Calculated properties

compound, symmetry, system, theory, remark, result, experiment
Cu4Co3, "R-3m, no. 166", -, GGA-PBEsol, -, electronic DOS in a window of about ±0.4 eV centered on the Fermi energy 0.909 states/eV per atom; spin polarization ratio near the Fermi energy -59.40 %; maximum site-projected spin moment 1.582 μ_B, -
Zr4PtAg, P4/mmm, "(101) surface, 9.5 Å film", MS-PBEl, -, electronic DOS in a window of about ±0.2 eV centered on the Fermi energy 0.819 states/eV per atom, -
CuPt8, "I4/mmm, no. 139", "neutral V_Pt center (next to 2 Cu and 10 Pt), 27 atoms per supercell", SG4, -, electronic DOS in a window of about ±0.4 eV centered on the Fermi energy 1.329 states/eV per atom, -
CuRuO4, -, "slab cut parallel to the (010) plane, thickness ≈ 9 Å, indexed as {100} in the underlying tetragonal cell, Se substituted for the outermost O", DFT-LDA, -, work function 5.81 eV, -
Mg3La3PdIn2, P-62m, -, r²SCAN, -, formation energy per atom -0.55 eV atom⁻¹, -
Fe2Co3Ge, P-3m1, "(10-10) surface, 6.9 Å film", HSE, -, electronic DOS in a window of about ±0.2 eV centered on the Fermi energy 0.182 states/eV per atom; spin polarization ratio near the Fermi energy 53.30 %; maximum site-projected spin moment 3.416 μ_B, -
AlNb4C3 MAX phase, -, -, GGA-PBEsol, -, electronic DOS in a window of about ±0.4 eV centered on the Fermi energy 0.308 states/eV per atom, -
Ga2MnBaGe, "P2/m, no. 10", -, HSE, -, electronic DOS in a window of about ±0.4 eV centered on the Fermi energy 0.273 states/eV per atom, -
ZnNi4O8, "R-3m, no. 166", -, PBEsol+DMFT, not the ground state, maximum dynamically screened moment of a d shell in the paramagnetic state 1.796 μ_B; maximum short-time (τ = 0) d-shell moment 1.859 μ_B, -
Zr2CoGa3, P63/mmc, "(10-10) surface, 13.5 Å film", r²SCAN, -, work function 3.68 eV, -
V5Ba5O14, "P-3m1, no. 164", -, WC, -, electronic DOS in a window of about ±0.4 eV centered on the Fermi energy 0.347 states/eV per atom; spin polarization ratio near the Fermi energy 50.45 %; maximum site-projected spin moment 1.917 μ_B, -
GaCuOS, "P21/c, no. 14", "(0 0 1) face, 14.7 Å thick film", GGA-PBEsol, -, ionisation energy 4.93 eV, -
Al5Pd2Ba, "Immm, no. 71", "neutral V_Pd center, 32-atom supercell, elemental reference states", MACE-MPA-0 (machine-learned potential), -, energy of formation 2.42 eV, -
NbTiCAs, "P-3m1, no. 164", "neutral Nb_As center, 32-atom supercell, elemental reference states", HSE, doubtful: it includes the strain energy of another functional's geometry, energy of formation 4.10 eV, -
Au3Cu2, C2/m, "(001) surface, 13.4 Å film", GGA-PBEsol, -, surface energy σ 1.35 J/m², Cu0.4Au0.6 (alloy): mean surface energy 0.91 J/m² (1123 K)
NiSn, P63/mmc, -, r2SCAN+rVV10, -, mean atomic volume 16.8 Å³/atom, volume 18.18 Å³/atom (diffraction)